First-principles data

We ran SevenNet-l3i5 (machine-learned potential) on monoclinic Y2TaNbO8 in C2 and found that its atomic volume is 12.7 Å^3/atom.
We ran PET-MAD-S 1.6 (machine-learned potential) on Cu6SnGe in Pmm2 and found that its atomic volume is 13.2 Å^3/atom.
We ran PBE on cubic strontium difluoride and found that its atomic volume is 16.8 Å^3/atom. Experiment gives it a volume of 16.26 Å³/atom (diffraction).
When rhombohedral ZnCdTiSnO6 in R3 is calculated with PBEsol, the atomic volume is 11.6 Å^3/atom.